[HSE06@PBE] ordered Al0.75Ga0.25P (space group Cm): computed smallest valence-to-conduction band gap at the same k-point = 2.478 eV
[PBE] WTiO4 (space group Cmmm): mean atomic volume = 11.0 Å³/atom
[PBEsol] cubic perovskite SrCoO3 (space group Pm-3m), -3% biaxial strain in the (001) plane, other dimensions held: net magnetization = 0.50 μ_B/atom [measured: unstrained SrCoO3 (cubic perovskite, Pm-3m): saturation moment per atom 0.5 μB]
[mBJ] Zn2MgS3 (space group P3m1), external pressure of 2 GPa: computed smallest valence-to-conduction band gap at the same k-point = 3.898 eV
[PBEsol] diamond cubic tin: mean atomic volume = 34.9 Å³/atom [measured: volume 34.19 Å³/atom (diffraction)]
[optB88-vdW] ReVHf (space group Imma), [100] axis strained by +2%, remaining dimensions unchanged: computed VBM–CBM gap = 0.00 eV
[r²SCAN] CoPdOS (space group R3m): average Fermi velocity = 4.058 10⁵ m/s
[PBEsol] V3Ge (space group Pm-3m) (remark: doubtful): average Fermi velocity = 2.027 10⁵ m/s